DFT results

Task: estimate the r2SCAN meta-GGA result for Y2Co3 [Cmce].
Answer: DOS at EF 0.68 per eV per atom

Task: estimate the HSE06 hybrid DFT result for LiNiCo2F8 [Cmmm].
Answer: calculated direct band gap 0.50 eV

Task: estimate the r2SCAN+rVV10 result for Tl2PaPuS4 [P2/m].
Answer: Bader partial charge averaged over Tl sites 0.57 e, Bader partial charge averaged over Pa sites 2.10 e, Bader partial charge averaged over Pu sites 1.66 e and Bader partial charge averaged over S sites -1.23 e

Task: estimate the HSE06 hybrid DFT result for scheelite-type YVO₄.
Answer: calculated direct band gap 4.40 eV and calculated energy gap including spin-orbit interaction 4.40 eV
In the lab, YVO4 (I41/amd) shows a band gap of 3.5 eV (host of activated phosphor). In the lab, YVO4 (zircon, I41/amd) shows a band gap of 3.8 eV (single crystal, optical absorption and reflectance).